DFT results

At the DFT-PBEsol level, tetragonal YGaO₂Te (P4mm, no. 99) (remark: without LO-TO splitting) shows a highest optical phonon frequency at Γ of 495 cm⁻¹.
At the DFT-PBEsol level, monoclinic Sr₂Cu₂HfSe₅ (C2/m, no. 12) (remark: without LO-TO splitting) shows a highest optical phonon frequency at Γ of 215 cm⁻¹.
At the DFT-PBEsol level, monoclinic InScGe₂O₇ (C2, no. 5) (remark: without LO-TO splitting) shows a highest optical phonon frequency at Γ of 959 cm⁻¹.
At the optB86b-vdW level, trigonal As₂Se₃ (P3̄m1, no. 164) (+2.4% biaxial strain in the (0001) plane) (remark: without LO-TO splitting) shows a highest optical phonon frequency at Γ of 235 cm⁻¹.
According to MACE-MPA-0 (machine-learned potential), tetragonal Al₄P₃As (P4̄m2, no. 115) (remark: without LO-TO splitting) has a highest optical phonon frequency at Γ of 451 cm⁻¹.
According to DFT-PBEsol, rhombohedral SrTiBr₆ (R3̄m, no. 166) (remark: without LO-TO splitting) has a highest optical phonon frequency at Γ of 270 cm⁻¹.
At the PET-OMat-S (machine-learned potential) level, In2GaNSb2 (P-4m2) (remark: without LO-TO splitting) shows a highest optical phonon frequency at Γ of 361 cm⁻¹.
According to DFT-PBEsol, Al2B6N5P3 (P3m1) (remark: without LO-TO splitting) has a highest optical phonon frequency at Γ of 1092 cm⁻¹.
According to DFT-r2SCAN, tetragonal LaVO4 (I41/amd) (remark: without LO-TO splitting) has a highest optical phonon frequency at Γ of 884 cm⁻¹. Experimentally, LaVO4 (monoclinic monazite, P21/c) has a highest zone-centre phonon of 874.1 cm⁻¹ (powder, 300 K, Raman spectroscopy).
According to DFT-HSE06, Sn4CGe3 (P-4m2) (remark: without LO-TO splitting) has a highest optical phonon frequency at Γ of 450 cm⁻¹.
According to r2SCAN+D3(BJ), monoclinic AuPS₂ (Pm, no. 6) (-1% biaxial strain in the (100) plane) (remark: without LO-TO splitting) has a highest optical phonon frequency at Γ of 599 cm⁻¹.
At the DFT-PBEsol level, tetragonal Cd₄SSe₂Te (P4mm, no. 99) (remark: without LO-TO splitting) shows a highest optical phonon frequency at Γ of 234 cm⁻¹.
According to rVV10, orthorhombic Ta₂NbPtS₈ (Pmm2, no. 25) (remark: without LO-TO splitting) has a highest optical phonon frequency at Γ of 372 cm⁻¹.
At the DFT-r2SCAN level, tetragonal Ti₄NbCo (P4/mmm, no. 123) (+6.75% shear strain between [001] and [100]) (remark: without LO-TO splitting) shows a highest optical phonon frequency at Γ of 309 cm⁻¹.
At the rVV10 level, AsPO2F6 (P-1) (at 4 GPa) (remark: without LO-TO splitting) shows a highest optical phonon frequency at Γ of 1130 cm⁻¹.
At the DFT-PBEsol level, Cd2SnPbPSb3 (P1) (remark: without LO-TO splitting) shows a highest optical phonon frequency at Γ of 296 cm⁻¹.
According to DFT-PBEsol, monoclinic Cu₂CdGeSSe₃ (Cm, no. 8) (at 2 GPa) (remark: without LO-TO splitting) has a highest optical phonon frequency at Γ of 349 cm⁻¹.
At the DFT-r2SCAN level, ScTiV2P2 (I4mm) (on the lattice of ScZrV2P2) (remark: without LO-TO splitting) shows a highest optical phonon frequency at Γ of 359 cm⁻¹.
According to HSE12, hexagonal YZnGa (P6₃mc, no. 186) (at 4 GPa) (remark: without LO-TO splitting) has a highest optical phonon frequency at Γ of 231 cm⁻¹.
According to DFT-PBEsol, tetragonal Pt₈Cu₂ZnHg (I4/mmm, no. 139) (remark: without LO-TO splitting) has a highest optical phonon frequency at Γ of 235 cm⁻¹.
According to DFT-PBEsol, HfZr2RuN4 (P-6m2) (remark: without LO-TO splitting) has a highest optical phonon frequency at Γ of 648 cm⁻¹.
At the DFT-r2SCAN level, monoclinic Sr₂Cd₄AlInSi₂ (C2, no. 5) (remark: without LO-TO splitting) shows a highest optical phonon frequency at Γ of 310 cm⁻¹.
According to DFT-PBEsol, orthorhombic Cu₂CdPbS₂Se₂ (Fmm2, no. 42) (on the lattice of Cu2CdVS2Se2) (remark: without LO-TO splitting) has a highest optical phonon frequency at Γ of 354 cm⁻¹.
According to DFT-HSE06, ScPd4InGa2 (P4/mmm) (remark: without LO-TO splitting) has a highest optical phonon frequency at Γ of 247 cm⁻¹.